Hf3CS3 (I4132) by DFT-r2SCAN → E_form -1.62 eV per atom
FeCoNi3 (Cm) by DFT-r2SCAN → E_form -0.05 eV per atom
Ba₂Zn₃F₁₀ (C2/m) by DFT-r2SCAN → E_form -3.25 eV per atom
Mg₄Ag₅In (P4/mmm) by DFT-r2SCAN → E_form -0.18 eV per atom
InRe₄C₁₄O₁₄I₃ (C2/c) by r²SCAN+rVV10 → E_form -0.70 eV per atom
Zn₂SnSiN₄ (Pc) by DFT-r2SCAN → E_form -0.52 eV per atom
SrCaHf7O16 (R3) by DFT-r2SCAN → E_form -3.74 eV per atom
SrNi₂(AsO₄)₂ (R3̄) by r²SCAN+U+rVV10 → E_form -1.80 eV per atom
GdRu₂Si₂ (I4/mmm) by DFT-r2SCAN → E_form -0.94 eV per atom
YBi₁₂O₂₀ (I23) by DFT-r2SCAN → E_form -1.41 eV per atom
pyrite-type platinum diphosphide (Pa3̄) by r²SCAN+rVV10 → E_form -0.80 eV per atom
Zr₃Co₈Cu (R3̄m) by DFT-r2SCAN → E_form -0.16 eV per atom
Ni₂Rh₃ (C2/m) by DFT-r2SCAN → E_form 0.04 eV per atom
Ba₃Si₄P₆ (P2₁/m) by r²SCAN+rVV10 → E_form -0.83 eV per atom
Ti3MoIr2 (P-3m1) by DFT-r2SCAN → E_form -0.86 eV per atom
Ti₅In₂O₂ (Imma) by DFT-r2SCAN → E_form -1.32 eV per atom
PrPdIn5 (P4/mmm) by DFT-r2SCAN → E_form -0.55 eV per atom
K₃CdB₅O₁₀ (P2₁/c) by DFT-r2SCAN → E_form -2.41 eV per atom
Cu₃SiS₄ (I4̄2m) by DFT-r2SCAN → E_form -0.54 eV per atom
Li3Au2In3 (R3m) by DFT-r2SCAN → E_form -0.45 eV per atom
Ca2Al2O5 (Ima2) by DFT-r2SCAN → E_form -3.31 eV per atom; vs lab value: Ca2Al2O5 (phase not stated): formation enthalpy -704 kcal/mol (298 K)
A15 V3As (Pm-3n) by DFT-PBEsol → E_form -0.52 eV per atom
Pd3Pt2 (I4/mmm) by DFT-PBEsol → E_form -0.03 eV per atom
CsCl-type YZn by DFT-r2SCAN → E_form -0.39 eV per atom; vs lab value: formation enthalpy -89.79 kJ/mol (powder, 298 K, zinc vapour pressure by dew point)